DFT results

We ran AM05 on Ti5Fe4Rh (P4/mmm, No. 123) and found that its atomic volume is 12.7 Å³ per atom.

When ordered Hf0.75Zr0.25S2 (R-3m, No. 166) is calculated with r2SCAN+D3(BJ), the atomic volume is 22.8 Å³ per atom.

We ran GGA-PBEsol on ZnMoCl6 (R-3, No. 148) and found that its atomic volume is 21.4 Å³ per atom.

Measurements on unstrained Nb3In (Pm-3n) find a volume of 18.64 Å³/atom (diffraction). When Nb3In (Pm-3n, No. 223) (-2% (001) biaxial strain) is calculated with PET-OMAD-S (machine-learned potential), the atomic volume is 17.9 Å³ per atom.

When SnZrO3 (P4mm) (+1% uniaxial strain along [110]) is calculated with rSCAN, the atomic volume is 14.4 Å³ per atom.

We ran TM on Cr2Ir (Fd-3m, No. 227) (+1% (001) biaxial strain) and found that its atomic volume is 12.2 Å³ per atom.

When KMgBiI6 (P312, No. 149) (+0.5% (0001) biaxial strain) is calculated with GGA-PBEsol, the atomic volume is 43.1 Å³ per atom.

We ran MS0 on In3Al3P4As2 (P3m1, No. 156) and found that its atomic volume is 24.0 Å³ per atom.

When Fe3AlInSi3 (P-1, No. 2) (+1% (001) biaxial strain) is calculated with r²SCAN, the atomic volume is 13.0 Å³ per atom.

We ran EAM (force field) on Pt5Ni3 (Cmmm, No. 65) and found that its atomic volume is 13.3 Å³ per atom.

In the lab, PdTe (P63/mmc) shows a volume of 21.17 Å³/atom (diffraction). We ran HSE06 on kotulskite (PdTe) and found that its atomic volume is 21.3 Å³ per atom.

We ran r²SCAN on Si5Te6 (C2/m, No. 12) and found that its atomic volume is 25.3 Å³ per atom.

When NbCo3NiAg (Cm, No. 8) (Cm atomic arrangement with 42% mixed pairs) is calculated with GGA-PBEsol, the atomic volume is 12.2 Å³ per atom.

We ran r2SCAN+rVV10 on Mo3Zn (Pm-3n, No. 223) and found that its atomic volume is 14.9 Å³ per atom.

When 2H-NbS2 (P63/mmc) (+2.25% biaxial strain in the (0001) plane) is calculated with GFN1-xTB (tight binding) (remark: doubtful: it relaxed to a cell whose proportions differ from the given one's by over 8%), the atomic volume is 16.2 Å³ per atom.

When PdPtGe (P6_3mc, No. 186) (-1.2% (0001) biaxial strain) is calculated with MACE-MPA-0 (machine-learned potential), the atomic volume is 16.1 Å³ per atom.

We ran r²SCAN on Na2Li2MgZnTe4 (Cm) and found that its atomic volume is 27.2 Å³ per atom.

When Lu2TeS (R-3m) is calculated with r²SCAN, the atomic volume is 23.1 Å³ per atom.

When InSbS2 (P2/m) is calculated with GGA-PBEsol, the atomic volume is 24.2 Å³ per atom.

We ran r²SCAN on Mg4PdRh (Cmmm) and found that its atomic volume is 17.4 Å³ per atom.

When NbPd2CoSi4 (Pm) is calculated with PET-OMat-S (machine-learned potential), the atomic volume is 14.3 Å³ per atom.

We ran SevenNet-0 (machine-learned potential) on Ga4Al2PSb5 (P3m1, No. 156) (+1.5% [1-100] uniaxial strain) and found that its atomic volume is 28.5 Å³ per atom.

When UAl3 (Pm-3m) is measured, the volume is 19.23 Å³/atom (diffraction). We ran TM on UAl3 (Pm-3m) (remark: not the ground state) and found that its atomic volume is 19.0 Å³ per atom.

When CoAuAgIn (F-43m, No. 216) is calculated with GGA-PBEsol (remark: not the ground state), the atomic volume is 16.0 Å³ per atom.